Simulation summary

optB86b-vdW predicts that perovskite-type Mn4C (-2% biaxial strain in the (111) plane) (remark: doubtful) has an atomic volume of 10.3 A^3/atom.
PBE predicts that CaMgCuS3 (P-6) has an atomic volume of 21.0 A^3/atom.
SevenNet-0 (machine-learned potential) predicts that LuGa3O6 (Cm) (+1.2% biaxial strain in the (010) plane) has an atomic volume of 12.3 A^3/atom.
PBE gives Cd4Mg3SeTe6 (R3m) an atomic volume of 34.6 A^3/atom.
MACE-MPA-0 (machine-learned potential) predicts that CdZnSe2 (Cm) has an atomic volume of 26.9 A^3/atom.
PET-MAD-S 1.6+D3(BJ) (machine-learned potential) gives thortveitite-type In2Ge2O7 an atomic volume of 12.9 A^3/atom. Measurements on In2Ge2O7 (C2/m) find a volume of 12.54 Å³/atom (diffraction).
PET-OMat-S (machine-learned potential) predicts that CaTe (Pm-3m) has an atomic volume of 30.3 A^3/atom. Experimentally, CaTe (Fm-3m) has a volume of 31.93 Å³/atom (diffraction).
PBEsol gives In2AlAsSb2 (F222) (-3% biaxial strain in the (001) plane) an atomic volume of 23.1 A^3/atom.